DFT results

Formula, Symmetry, System, Theory, Remark, Result, expt.
Nb6C, P-31m, on the lattice of Zr6C, DFT-LDA, -, density of states within about 0.2 eV of the Fermi level 1.193 states/eV per atom, -
tetragonal CoCr8, I4/mmm, "under biaxial strain of +4.5% in the (001) plane, other dimensions fixed", r2SCAN meta-GGA, doubtful, "density of states within about 0.2 eV of the Fermi level 0.859 states/eV per atom; spin polarisation near the Fermi level 5.19 %; largest spin moment on one atom 1.883 μB; energy relative to the unstrained cell 56.06 meV/atom; mean in-plane stress, positive in tension 11.20 GPa", -
Heusler AlCu2Ti, -, "(111) biaxial strain, ε = +2.4%", r2SCAN meta-GGA, -, "density of states within about 0.2 eV of the Fermi level 0.417 states/eV per atom; mean Fermi velocity 5.128 10⁵ m/s; energy relative to the unstrained cell 14.76 meV/atom; mean in-plane stress, positive in tension 7.303 GPa", -
purple gold (AuAl2), -, uniaxial strain ε = -2% along [110], DFT-LDA, -, density of states within about 0.2 eV of the Fermi level 0.292 states/eV per atom; mean Fermi velocity 11.17 10⁵ m/s, -
Zr2ZnC, P63/mmc, -, MS-PBEl, -, density of states within about 0.2 eV of the Fermi level 0.729 states/eV per atom, -
orthorhombic Co2Ni3, Cmmm, -, HSE06 hybrid DFT, -, density of states within about 0.2 eV of the Fermi level 0.287 states/eV per atom; spin polarisation near the Fermi level -25.18 %; largest spin moment on one atom 2.152 μB, -
trigonal GeSiC, P-3m1, "under biaxial strain of -3.6% in the (0001) plane, other dimensions fixed", DFT-LDA, -, density of states within about 0.2 eV of the Fermi level 0.168 states/eV per atom, -
trigonal In3As2Sb, P-3m1, uniaxial strain ε = +1.2% along [0001], MS-B86bl, -, density of states within about 0.2 eV of the Fermi level 0.473 states/eV per atom, -
tetragonal FeCrNb4B4, P4/m, -, GGA-PBEsol, -, density of states within about 0.2 eV of the Fermi level 0.418 states/eV per atom; spin polarisation near the Fermi level 27.44 %; largest spin moment on one atom 1.680 μB, -
tetragonal Al4Ga3Ba2Ge, P-4m2, "(001) biaxial strain, ε = +4.5%", HSE03, -, "density of states within about 0.2 eV of the Fermi level 0.280 states/eV per atom; mean in-plane stress, positive in tension 3.906 GPa", -
tetragonal Zr2CuSb3, P-4m2, "(001) biaxial strain, ε = +1%", DFT-LDA, -, "density of states within about 0.2 eV of the Fermi level 0.529 states/eV per atom; energy relative to the unstrained cell 2.232 meV/atom; mean in-plane stress, positive in tension 1.792 GPa", -
tetragonal FeNi3, I4/mmm, in the Ni3Sn lattice, GGA-PBEsol, -, density of states within about 0.2 eV of the Fermi level 1.154 states/eV per atom; mean Fermi velocity 2.251 10⁵ m/s; spin polarisation near the Fermi level -68.89 %; shear modulus (Hill average) 59.81 GPa; Young's modulus (Hill average) 147.8 GPa; elastic constant C11 147.9 GPa, -
hexagonal ordered TiRhGa0.5Al0.5, P-6m2, -, optB88-vdW, -, density of states within about 0.2 eV of the Fermi level 0.661 states/eV per atom, -
hexagonal SnMn3, -, -, HSE12, -, density of states within about 0.2 eV of the Fermi level 0.415 states/eV per atom; spin polarisation near the Fermi level -57.08 %; largest spin moment on one atom 4.244 μB, "ordered moment = 3 μB (hexagonal, AB-stacked breathing kagome, for Mn, neutron diffraction)"
tetragonal Cu2AgAsSe4, I-42m, in the AgCu2SbSe4 lattice, r²SCAN+D4, -, density of states within about 0.2 eV of the Fermi level 0.136 states/eV per atom, -
hexagonal Ag2Nb, P6/mmm, -, HSE06 hybrid DFT, -, density of states within about 0.2 eV of the Fermi level 0.239 states/eV per atom; mean Fermi velocity 5.330 10⁵ m/s; shear modulus (Hill average) 66.35 GPa; Young's modulus (Hill average) 172.1 GPa; elastic constant C11 247.5 GPa; elastic constant C12 98.52 GPa, -